Computed values

formula	symmetry	case	theory	remark	calculated band gap [eV]	measured
high quartz (silicon dioxide)	-	-	HSE06@PBE	-	7.5	SiO2 (quartz, P3121): band gap 9.0 eV (approximate)
ZnSiN2	R3m	+1.6% biaxial strain in the (0001) plane, other dimensions held	PBE0@PBE	-	2.5	-
Pb<sub>2</sub>ScTe<sub>3</sub>F	#107	at 3 GPa	DFT-HSE06	-	1.0	-
rock-salt zinc(II) oxide	#225	-	PBEsol+U	-	1.1	ZnO (P63mc): band gap 3.4 eV (298 K)
zirconium tungsten molybdenum nitride (ZrWMo<sub>2</sub>N<sub>4</sub>)	#10	at 1.5 GPa	DFT-r2SCAN	-	0.0	-
antifluorite dipotassium oxide	-	-	PBE0@PBE	-	4.1	-
orthorhombic gadolinium scandate	-	-	DFT-PBE	-	3.2	-
yttrium(III) bromide (YBr<sub>3</sub>)	#221	-	DFT-r2SCAN	-	3.6	-
MoSSe	P-6m2	+3% biaxial strain in the (0001) plane, other dimensions held	HSE06@PBE	-	0.7	MoSSe (P3m1): optical gap 1.78 eV (film, 1 layer, 0 K, photoluminescence of the neutral exciton)
cadmium zinc chloride (Cd<sub>2</sub>ZnCl<sub>6</sub>)	#12	+1.6% biaxial strain in the (010) plane	DFT (LDA)	-	3.6	-
orthorhombic silicon diselenide	-	+3% biaxial strain in the (100) plane, other dimensions held	HSE06@PBE	-	2.7	unstrained SiSe2 (phase not stated): band gap 2.4 eV
palladium platinum germanide (PdPt<sub>5</sub>Ge<sub>3</sub>)	#38	at 12 GPa	SCAN	-	0.0	-
sodium bismuth hafnium oxide (NaBiHf<sub>2</sub>O<sub>6</sub>)	#225	on the lattice of NaBiTi2O6	DFT-r2SCAN	-	2.0	-
titanium tin selenide (TiSn<sub>2</sub>Se<sub>6</sub>)	-	2D sheet, -1.5% uniaxial strain along a shortest lattice vector	DFT-HSE06	doubtful: the result may owe much to the strain of another method's geometry	0.2	-
CdI2	-	sheet	DFT-PBEsol	-	2.4	-
scandium gallium oxide (ScGaO<sub>3</sub>)	#161	-	DFT-HSE06	-	5.3	-
perovskite barium tin oxide	-	-	GW (G0W0 from PBE)	-	2.0	band gap 3.17 eV (cubic perovskite, single crystal, 5 K, optical absorption)
Al5InSb6	P31m	+1% biaxial strain in the (0001) plane	DFT-PBE	-	0.7	-
hafnium zirconium titanium oxide (Hf<sub>2</sub>ZrTiO<sub>8</sub>)	#3	+1.6% uniaxial strain along [001], other dimensions held	DFT-PBE	-	3.0	-
Mg<sub>2</sub>Hg<sub>2</sub>SeTe<sub>3</sub>	#25	-	PBE0	-	1.8	-
tantalum niobium oxide (TaNbO<sub>5</sub>)	#6	+2% uniaxial strain along [001], other dimensions held	HSEsol	-	3.4	-
Sb<sub>3</sub>B<sub>5</sub>N<sub>8</sub>	#25	on the lattice of Al3B5N8	rev-vdW-DF2	-	0.0	-
carbon (C)	-	2D sheet, +3% uniaxial strain along a shortest lattice vector	DFT-r2SCAN	-	0.0	-
niobium phosphide (NbP)	#187	+1.5% biaxial strain in the (0001) plane	DFT-PBE	-	0.0	unstrained NbP (I41md): band gap 0 eV (a metal, no gap)